Simulation summary

formula  space group  lab value  theory  result
C4H9Li2MoNO9  C2/m  -  r2SCAN+U+rVV10 shifted to the HSE06 gap  n(0) 1.74; high-frequency relative permittivity 3.01; refractive index at 589 nm 1.76; optical birefringence (λ → ∞) 0.083; birefringence at a wavelength of 589 nm 0.092; Abbe value 35
Cr₃KSe₃  No. 176  -  r2SCAN shifted to the HSE06 gap  n(0) 2.75; high-frequency relative permittivity 7.55; refractive index at 589 nm 2.54; optical birefringence (λ → ∞) 0.427; birefringence at a wavelength of 589 nm 0.466; direct absorption edge (α = 1 μm⁻¹) 1.66 eV
GeV₂I₆  No. 12  -  r2SCAN+U+rVV10 shifted to the HSE06 gap  n(0) 2.39; high-frequency relative permittivity 5.72; refractive index at 589 nm 2.56; optical birefringence (λ → ∞) 0.101; birefringence at a wavelength of 589 nm 0.141; direct absorption edge (α = 1 μm⁻¹) 2.84 eV
Cs2NaAu3(CN)6  P63/mmc  -  r2SCAN shifted to the HSE06 gap  n(0) 1.84; high-frequency relative permittivity 3.38; refractive index at 589 nm 1.93; optical birefringence (λ → ∞) 0.220; birefringence at a wavelength of 589 nm 0.169; Abbe value 11
NiCaF₅  No. 14  -  r2SCAN+U shifted to the HSE06 gap  n(0) 1.56; high-frequency relative permittivity 2.44; refractive index at 589 nm 1.59; optical birefringence (λ → ∞) 0.110; birefringence at a wavelength of 589 nm 0.124; Abbe value 29
Cs7NbIn3As5  P-1  -  r2SCAN+rVV10 shifted to the HSE06 gap  n(0) 2.70; high-frequency relative permittivity 7.27; refractive index at 589 nm 3.29; optical birefringence (λ → ∞) 0.218; birefringence at a wavelength of 589 nm 0.723; direct absorption edge (α = 1 μm⁻¹) 1.73 eV
Ca₂Si  No. 225  Ca2Si (Pnma): refractive index 3.53 (film, transmission and reflection spectra)  r2SCAN shifted to the HSE06 gap  n(0) 3.15; high-frequency relative permittivity 9.92; refractive index at 589 nm 2.95; direct absorption edge (α = 1 μm⁻¹) 1.06 eV; calculated excess of the optical onset over the energy gap 0.04 eV; direct absorption edge (α = 10 μm⁻¹) 1.37 eV
LaCs₃Sb₂O₆  No. 164  -  r2SCAN shifted to the HSE06 gap  n(0) 1.88; high-frequency relative permittivity 3.53; refractive index at 589 nm 1.93; optical birefringence (λ → ∞) 0.068; birefringence at a wavelength of 589 nm 0.083; Abbe value 22
Mg₂LiRb₃Cl₈  No. 164  -  r2SCAN+rVV10 shifted to the HSE06 gap  n(0) 1.60; high-frequency relative permittivity 2.55; refractive index at 589 nm 1.61; optical birefringence (λ → ∞) 0.016; birefringence at a wavelength of 589 nm 0.016; Abbe value 51
Ca₂Ba₃Si₂N₆  No. 15  -  r2SCAN shifted to the HSE06 gap  n(0) 2.26; high-frequency relative permittivity 5.12; refractive index at 589 nm 2.38; optical birefringence (λ → ∞) 0.041; birefringence at a wavelength of 589 nm 0.067; Abbe value 13
α-CsHF2  I4/mcm  -  r2SCAN shifted to the HSE06 gap  n(0) 1.45; high-frequency relative permittivity 2.09; refractive index at 589 nm 1.45; optical birefringence (λ → ∞) 0.011; birefringence at a wavelength of 589 nm 0.011; Abbe value 94
SnCdRb₂O₄  No. 82  -  r2SCAN shifted to the HSE06 gap  n(0) 1.79; high-frequency relative permittivity 3.19; refractive index at 589 nm 1.84; optical birefringence (λ → ∞) 0.044; birefringence at a wavelength of 589 nm 0.039; Abbe value 18
Sn₂SiS₄  No. 14  -  r2SCAN+rVV10 shifted to the HSE06 gap  n(0) 2.74; high-frequency relative permittivity 7.50; refractive index at 589 nm 3.00; optical birefringence (λ → ∞) 0.125; birefringence at a wavelength of 589 nm 0.174; direct absorption edge (α = 1 μm⁻¹) 2.77 eV
Ge(SO₄)₂·2H₂O  No. 14  -  r2SCAN+rVV10 shifted to the HSE06 gap  n(0) 1.64; high-frequency relative permittivity 2.69; refractive index at 589 nm 1.65; optical birefringence (λ → ∞) 0.033; birefringence at a wavelength of 589 nm 0.033; Abbe value 76
MnLu₂Se₄  No. 227  -  r2SCAN+rVV10 shifted to the HSE06 gap  n(0) 2.51; high-frequency relative permittivity 6.30; refractive index at 589 nm 2.70; direct absorption edge (α = 1 μm⁻¹) 3.11 eV; calculated excess of the optical onset over the energy gap 0.98 eV; direct absorption edge (α = 10 μm⁻¹) 3.48 eV
PdOsTi₂Sb₂  No. 122  -  r2SCAN shifted to the HSE06 gap  n(0) 4.23; high-frequency relative permittivity 17.9; refractive index at 589 nm 5.57; optical birefringence (λ → ∞) 0.017; birefringence at a wavelength of 589 nm 0.539; direct absorption edge (α = 1 μm⁻¹) 1.44 eV